First-principles data

* BiTaP2Cl2 (P-6m2): SCAN (remark: doubtful: it includes the strain energy of another functional's geometry) formation energy 0.12 eV/atom
* InGaAlAs3 (P3m1), -0.75% uniaxial strain along [11-20]: SevenNet-0 (machine-learned potential) cell volume per atom 25.5 Å³ per atom
* TaTi₂NbO₈ (Pmmm): SCAN (remark: doubtful: it includes the strain energy of another functional's geometry) formation energy -3.09 eV/atom
* B2 NiMn (Pm-3m): r²SCAN total magnetic moment per atom 2.41 μ_B/atom
* Ti₆PtNi₆Ga₁₆ (Fm-3m): PBE formation energy -0.44 eV/atom
* matlockite (PbFCl) (P4/nmm), at 2 GPa: PBEsol computed minimum vertical band gap 3.395 eV; vs observed: PbFCl (P4/nmm) at ambient pressure: optical gap = 4.59 eV (single crystal, transmission edge)
* α-MoSi2 (I4/mmm): LDA cell volume per atom 13.1 Å³ per atom; vs observed: volume = 13.42 Å³/atom (diffraction)
* ordered ZnS₀.₅Se₀.₅ (R3m), +2.4% uniaxial strain along [0001]: PBEsol cell volume per atom 21.0 Å³ per atom
* ordered NbAs₀.₅P₀.₅ (Cc): r²SCAN d_min(Nb–first shell) 2.536 Å, longest Nb bond length in the first coordination shell 2.637 Å
* V₁₂AlSn₃ (Pmmm), at 20 GPa: r²SCAN longest V bond length in the first coordination shell 2.967 Å, volume change -9.041 %
* ordered K₀.₅Na₀.₅F (R-3m): PBE ε(0) 6.5
* GeBi2Te4, sheet, +2% uniaxial strain along a shortest lattice vector, other dimensions held: PBE strain energy 2.038 meV per atom, uniaxial stress (tension positive) 1.485 N/m